Computed values

With CHGNet 0.3.0+D3(BJ) (machine-learned potential), we obtain for Ga3P2As (P3m1) a volume of 21 Å³ per atom.
With LAK, we obtain for zinc-blende GaAs (F-43m) a shear modulus (Hill average) of 47.13 GPa, a Young's modulus (Hill average) of 114.5 GPa, an elastic constant C11 of 111.2 GPa, an elastic constant C12 of 44.88 GPa and an elastic constant C44 of 59.65 GPa. As measured, it has a shear modulus of 46.6 GPa, a Young's modulus of 117 GPa, a C11 of 119.04 GPa (zincblende, single crystal, 298 K, adiabatic), a C12 of 54 GPa (zincblende, 298 K) and a C44 of 59.6 GPa (cubic, 298 K).
Calculations on ordered GaSe$_{0.75}$S$_{0.25}$ (P3m1) (ε$_{biax}$ = +2% in the (0001) plane, all other strains zero) with HSEsol yield a calculated band gap of 1.3 eV.
With SevenNet-l3i5 (machine-learned potential), we obtain for tetragonal Rb$_2$KScF$_6$ a formation energy of -3.4 eV per atom.
With PBE+D3(BJ), we obtain for MoSTe (R3m) (at p = 1 GPa) a volume of 20 Å³ per atom.
Calculations on Na2Hf3Cl8 (R3m) with DFT-PBEsol yield a hole mass (harmonic mean over directions) of 1.574 m_e.
With DFT (LDA), we obtain for HfSe2 (Pa-3) (remark: doubtful: it includes the strain energy of another functional's geometry) an energy relative to the octahedral (1T) structure of 293.8 meV/atom.
With DFT-r2SCAN, we obtain for Hf$_2$ZrRuN$_4$ (Pmmm) (biaxially strained by -1.6% in the (001) plane) a longest distance from Zr to its first shell of neighbours of 2.246 Å and a strain normal to the (001) plane of 1.299 %.